Calculated properties

When ZrSi (P63/mmc) is calculated with PBEsol, the a is 3.692 Å, the unit cell dimension c is 6.807 Å, the mass per unit volume is 4.930 g/cm^3, the mean distance to the closest neighbouring atom is 2.728 Å and the minimum nearest-neighbour distance is 2.728 Å. Measurements on ZrSi (B27 orthorhombic, Pnma) find a density of 5.56 g/cm³.
We ran MACE-MPA-0 (machine-learned potential) on V_Ge^{0} (4-fold site) in gamma-Ge3N4 (Fd-3m) (supercell size: 28 atoms, chemical potential limit: Ge-rich) and found that its E_f is 5.7 eV.
We ran r2SCAN on C_N in hafnium zinc nitride (Hf3ZnN) (Cmcm) (substitution level 1/6) and found that its a is 3.317 Å, its b-axis length is 11.24 Å, its unit cell dimension c is 8.795 Å, its average distance from the dopant site to its 6 nearest neighbors is 2.259 Å and its relative change in volume per atom is 0.601 %.
When P_Ge (site 1 of 3) in ordered Si0.5Ge0.375Sn0.125 (P3m1) (substitution level 1/12) is calculated with r2SCAN, the density of electronic states g(E) within roughly 0.4 eV on either side of the Fermi level is 0.154 states/eV per atom.
We ran PET-OMat-S (machine-learned potential) on a (11-20)-oriented surface of ordered Cd0.5Zn0.5S0.5Se0.5 (R3m) (thickness t = 8.0 Å) and found that its γ_surf is 0.2 J m-2.
We ran WC on a (001) film of NiO (about 8 Å thick, with Zn for the outermost Ni) and found that its workfunction is 3.9 eV.
When V_As^{0} in indium arsenide (InAs) (supercell size: 32 atoms, chemical potential limit: As-rich) is calculated with PBEsol, the E_f is 2.6 eV.
When a sheet of ZrSSe (C2/m) (1 layer) is calculated with LDA, the reciprocal of the direction-averaged inverse hole effective mass is 0.201 m_e.
We ran HSE06@PBE on a (110)-oriented surface of aluminum tantalum oxide (AlTaO4) (I41md) (thickness t = 9.2 Å) and found that its calculated lowest direct band-gap energy E_dir is 4.975 eV.
We ran PBE on ordered Mg0.5Hg1.5GeSe4 (C2) and found that its mass per unit volume is 5.960 g/cm^3, its mean distance to the closest neighbouring atom is 2.492 Å, its a is 8.228 Å, its b-axis length is 11.54 Å, its unit cell dimension c is 8.232 Å and its conventional unit cell angle β is 90.00 deg.
When a sheet of orthorhombic Sb2Se3 (Pnma) (1 layer) is calculated with rev-vdW-DF2, the E_vac − E_VBM is 5.4 eV. When Sb2Se3 (orthorhombic, Pbnm setting, Pnma) is measured, the ionisation energy is 5.13 eV ((100) face, XPS valence band edge and secondary electron cut-off).
We ran PBEsol on a (101)-oriented surface of ScMo2Ga4 intermetallic (I4/mmm) (thickness t = 12.3 Å) and found that its workfunction is 4.6 eV.